Calculated properties

[DFT-r2SCAN] hexagonal Zr5Ir3 (#193): average volume per atom = 19.3 A^3/atom; vs experiment: Zr5Ir3 (P6122): volume 20.09 Å³/atom (diffraction)
[DFT-PBE] orthorhombic PbF2 (#70): average volume per atom = 16.6 A^3/atom; vs experiment: PbF2 (Fm-3m): volume 17.38 Å³/atom (diffraction)
[r2SCAN+rVV10] alpha-Cs3Sb2Cl9 (P-3m1): average volume per atom = 32.1 A^3/atom; vs experiment: Cs3Sb2Cl9 (P321): volume 33.68 Å³/atom (diffraction)
[DFT-PBE] Mn3RhC (P-4m2): average volume per atom = 11.5 A^3/atom
[DFT-r2SCAN] Ni3ZnC (Pm-3m): average volume per atom = 10.4 A^3/atom
[rev-vdW-DF2] hexagonal NaGeCl3 (#173): average volume per atom = 26.6 A^3/atom
[DFT-HSE06] Li2ZnB2O5 (P1): average volume per atom = 9.8 A^3/atom
[r2SCAN+U+rVV10] K2NiF4-type La2NiO4: average volume per atom = 13.4 A^3/atom; vs experiment: volume 13.52 Å³/atom (diffraction)
[r2SCAN+U] orthorhombic NiF3 (#74): average volume per atom = 15.0 A^3/atom
[DFT-PBEsol] tetragonal Ba2Ni2O5 (#141): average volume per atom = 14.9 A^3/atom
[DFT-PBE] PbSe (R-3c): average volume per atom = 31.9 A^3/atom; vs experiment: PbSe (Fm-3m): volume 28.67 Å³/atom (298 K, diffraction)
[DFT-PBE] tetragonal Na4SnTe4 (#114): average volume per atom = 34.7 A^3/atom; vs experiment: Na4SnTe4 (P212121): volume 32.46 Å³/atom (diffraction)
[DFT-r2SCAN] orthorhombic Sc3B2N4 (#71): average volume per atom = 10.0 A^3/atom
[r2SCAN+rVV10] hexagonal NaH3F4 (#182): average volume per atom = 10.8 A^3/atom
[DFT-r2SCAN] Mn5Co3N (P4/mmm): average volume per atom = 11.5 A^3/atom
[r2SCAN+D4] monoclinic Hg4SF2 (#5): average volume per atom = 22.1 A^3/atom
[r2SCAN+rVV10] hexagonal FrCaI3 (#194): average volume per atom = 45.3 A^3/atom
[DFT-r2SCAN] orthorhombic Rb2Sr(O2)2 (#72): average volume per atom = 21.4 A^3/atom
[r2SCAN+rVV10] trigonal Rb2PdC4 (#164): average volume per atom = 26.9 A^3/atom
[DFT-PBE] tetragonal CeMnGe (#129): average volume per atom = 20.5 A^3/atom
[DFT-r2SCAN] orthorhombic Ba2SbCl (#62): average volume per atom = 40.6 A^3/atom
[r2SCAN+U] WF3 (R-3c): average volume per atom = 14.3 A^3/atom
[DFT-r2SCAN] orthorhombic LiMn6In2Ga2Sn2 (#38): average volume per atom = 17.7 A^3/atom
[DFT-PBE] cubic NdHg3 (#221): average volume per atom = 26.1 A^3/atom
[DFT-PBE] KCuMn3S4 (Ima2): average volume per atom = 23.5 A^3/atom
[DFT-r2SCAN] rhombohedral K3Na2Mn2I9 (#146): average volume per atom = 49.2 A^3/atom
[DFT-r2SCAN] trigonal HfNbGaC (#156): average volume per atom = 15.2 A^3/atom
[DFT-PBE] tiemannite (HgSe): average volume per atom = 30.7 A^3/atom; vs experiment: volume 27.98 Å³/atom (diffraction)
[DFT-r2SCAN] monoclinic CaMgZnN2 (#10): average volume per atom = 12.6 A^3/atom
[rev-vdW-DF2] 2H-WSe2: average volume per atom = 20.6 A^3/atom; vs experiment: volume 20.26 Å³/atom (diffraction)
[r2SCAN+U] Cs3NiCl5 (I4/mcm): average volume per atom = 34.9 A^3/atom
[DFT-PBE] monoclinic UB (#12): average volume per atom = 13.4 A^3/atom